Formula & Symmetry & System & Theory & Remark & Result & lab value \\
\hline
In₄S₅Br & - & atomically thin sheet, well-separated dopants & TM & doubtful & electron affinity 4.29 eV & - \\
monoclinic Ga₄AlP₃Sb₂ & Cm & (010) surface plane, film thickness 8.1 Å & DFT (r2SCAN) & - & ionisation energy 5.26 eV & - \\
hexagonal CoSn & P6₃/mmc & (101̄0) surface plane, film thickness 13.3 Å & hybrid DFT (HSE06) & - & computed energy band gap 0.00 eV & bulk CoSn (P6/mmm): band gap = 0 eV (metallic, no gap) \\
LiTl & Pm-3m & (110) surface, 12.1 Å film & HISS & - & computed energy band gap 0.00 eV & - \\
orthorhombic Rb₂TiF₅ & Immm & (010) surface plane, film thickness 9.5 Å & HSEsol & - & largest atomic spin magnetic moment 0.799 Bohr magnetons & - \\
orthorhombic Mg₃LaY₂Ag₃ & Amm2 & - & BEEF-vdW & - & volume per atom 25.0 Å^3/atom & - \\
Y5Sc3 & P4mm & neutral Sc interstitial, 32-atom cell, Sc-rich & PET-OMat-S (machine-learned potential) & - & formation energy 1.55 eV & - \\
monoclinic In₂Al₄AsPSb₄ & Cm & - & SevenNet-0 (machine-learned potential) & - & VRH shear modulus G 16.91 GPa; Young's modulus E in the Hill approximation 45.44 GPa; highest Γ-point phonon frequency of the simulation cell 310.4 1/cm; energy relative to the composition-weighted average of InAl₂PSb₂ and InAl₂AsSb₂ in their P3m1 forms 0.121 meV/atom; Poisson's ratio (Voigt–Reuss–Hill average) 0.343; empirical-model Hv 2.554 GPa & - \\
rhombohedral B₂PSb & R3m & (112̄0) surface plane, film thickness 6.9 Å & hybrid DFT (HSE06) & - & ionisation energy 5.52 eV & - \\
FeIrB & - & slab model of the (100) surface, ~8 Å thick, indexed on the ordered crystal's axes, outermost Fe replaced by Co & DFT (PBEsol) & - & average DOS within approximately ±0.2 eV of the Fermi level 0.658 states/eV per atom; spin polarization ratio near the Fermi energy -40.02 %; largest atomic spin magnetic moment 2.454 Bohr magnetons & - \\
Cd3Pb2Sn3S8 & Pmm2 & - & DFT-LDA & doubtful: it includes the strain energy of another functional's geometry & energy relative to the composition-weighted average of Pb₅Sn₃S₈ and Cd₅Sn₃S₈ in their Pmm2 forms 30.34 meV/atom & - \\
rhombohedral GaAl₄P₂As₃ & R3m & - & hybrid DFT (HSE06) & - & CBM effective mass 0.33 m0 & - \\
hexagonal Ba₃Mg₃CuAu₂ & P6̄2m & - & PET-OMAD-S (machine-learned potential) & - & compression modulus 31 GPa & - \\
tetragonal CsCo₂P₂ & I4/mmm & - & PBEsol+DMFT & - & maximum dynamically screened moment of a d shell in the paramagnetic state 0.080 Bohr magnetons; maximum instantaneous local moment of a d shell 1.391 Bohr magnetons; quasiparticle mass enhancement factor m*/mb 1.216 & - \\
K2NiF4-type calcium orthosilicate & - & - & HSEsol & - & computed energy band gap 6.04 eV & - \\
monoclinic Na₂LaSbTeS₃ & Pm & - & r2SCAN+D3(BJ)-ATM & doubtful & hole conductivity effective mass (directional harmonic mean) 0.678 m0 & - \\